Computed values

| Compound | Symmetry | Case | Theory | Remark | Net magnetic moment [μB/atom] | experimental value |
|---|---|---|---|---|---|---|
| NaMoTl2F6 | Fm-3m | -1% biaxial strain in the (111) plane | r²SCAN+rVV10 | - | 0.30 | - |
| gamma′-Ni3Al | Pm-3m | +2% uniaxial strain along [001] | PBEsol | - | 0.17 | unstrained Ni3Al (L12, Pm-3m): saturation moment per atom = 0.0575 μB |
| Fe1 Mg1 O4 | Pnc2, no. 30 | at the lattice parameters of MgRuO₄ | PBEsol | - | 0.33 | - |
| Co1 Ni2 Pt1 | F222, no. 22 | - | r²SCAN | - | 0.98 | - |
| Au1 Co1 Na2 O4 | Cm, no. 8 | - | HSE12s | - | 0.00 | - |
| Ba2 Ce1 O6 Ru1 | Fm3̄m, no. 225 | - | PBEsol | - | 0.20 | - |
| Co1 Pt1 Rh2 | I4̄m2, no. 119 | - | LDA | - | 0.46 | - |
| L10 CoPt | P4/mmm, no. 123 | - | TM | - | 1.13 | net moment = 1.2 μB/atom |
| Co2NiIn2 | R3m | on the lattice of Co2NiAl2 | optPBE-vdW | - | 0.35 | - |
| Fe2 Sb1 | P4/nmm, no. 129 | - | HSE03 | - | 1.97 | - |
| Au1 Ca2 Co3 | R3̄m, no. 166 | ε_biax = -2% in the (101̄0) plane | r²SCAN | - | 0.65 | - |
| vanadyl molybdate (VMoO₅) | P4/n, no. 85 | - | PBEsol | - | 0.13 | - |
| Co3InN | Pm-3m | - | HSE06 | - | 0.63 | - |
| Ni2 Pd1 V1 | P4/mmm, no. 123 | - | SCAN+rVV10 | - | 0.28 | - |
| Al2 Co2 Mo1 Ni1 | I4mm, no. 107 | - | optPBE-vdW | - | 0.10 | - |
| Ni10SnSi | C2/m | - | r²SCAN | - | 0.34 | - |
| Ti4WCu3 | P4/mmm | - | r²SCAN | - | 0.30 | - |
| B2 NiMn | Pm-3m | +4.5% uniaxial strain along [111] | r²SCAN+rVV10 | - | 2.42 | - |
| hexagonal InFeO₃ | P6₃/mmc, no. 194 | under an applied pressure of 3 GPa | HSE06 | not the ground state | 1.00 | - |
| CoCu2SiSe4 | I-42m | - | PBEsol+SOC | not the ground state | 0.36 | - |
| Ni1 Rh1 Ta1 Zn1 | I4̄m2, no. 119 | at the lattice parameters of TaIrRhZn | LDA | - | 0.00 | - |
| B2 Co3 Ho1 | P6/mmm, no. 191 | - | PBEsol+SOC | doubtful: the cells may be in different spin or electronic states, so their differences needn't come from the stated change | 0.66 | saturation moment per atom = 1.627 μB (magnetization at 4.2 K up to 7 T) |
| γ′-tetranickel nitride | - | ε_biax = -1.2% in the (001) plane | SCAN | doubtful: the cells may be in different spin or electronic states, so their differences needn't come from the stated change | 0.35 | - |
| Gd2 In3 La1 | P4/mmm, no. 123 | - | r²SCAN | - | 2.53 | - |